DFT results

Al$_2$Ga$_2$PAs$_3$ in Cm, -1% axial strain in the [100] direction by MACE-MPA-0 (machine-learned potential) → average volume per atom 22.7 Å³/atom
hcp Sn in P63/mmc by PBE+D3(BJ) → average volume per atom 26.5 Å³/atom; vs expt.: Sn (I41/amd): volume 27.05 Å³/atom (diffraction)
TlSe-type TlInTe$_2$ by PET-MAD-S 1.6 (machine-learned potential) → average volume per atom 34.1 Å³/atom; vs expt.: volume 32.28 Å³/atom (diffraction)
CoIr3Ni2Si3 in P3m1 by DFT (PBEsol) → average volume per atom 13.5 Å³/atom
VWTi$_2$O$_8$ in Cmmm by r2SCAN+rVV10 (remark: not the ground state) → average volume per atom 10.6 Å³/atom
KNbS2 in P63/mmc by DFT (PBE) → average volume per atom 20.4 Å³/atom; vs expt.: volume 19.65 Å³/atom (diffraction)
elpasolite (AlNaK$_2$F$_6$) by revPBE+D3(BJ) → average volume per atom 13.8 Å³/atom; vs expt.: volume 13.36 Å³/atom (diffraction)
β-Si$_3$N$_4$, P63/m starting geometry by DFT (PBEsol) → average volume per atom 10.5 Å³/atom; vs expt.: volume 10.42 Å³/atom (diffraction)
MoW$_2$Nb$_2$ in Cm, -1.5% equibiaxial strain in (001) by r2SCAN meta-GGA → average volume per atom 16.4 Å³/atom
Ta$_2$O$_5$ in Pmmn, -1% equibiaxial strain in (001) by PET-OMAD-S (machine-learned potential) → average volume per atom 13.6 Å³/atom; vs expt.: unstrained Ta2O5 (Pmmm): volume 12.73 Å³/atom (diffraction)
wurtzite CdTe in P63mc by Stillinger-Weber (force field) → average volume per atom 34.0 Å³/atom; vs expt.: CdTe (F-43m): volume 34.01 Å³/atom (diffraction)
Sr3Ru2SnO9 in P4/mmm, -2% biaxial strain in the (110) plane by DFT (PBE) → average volume per atom 12.7 Å³/atom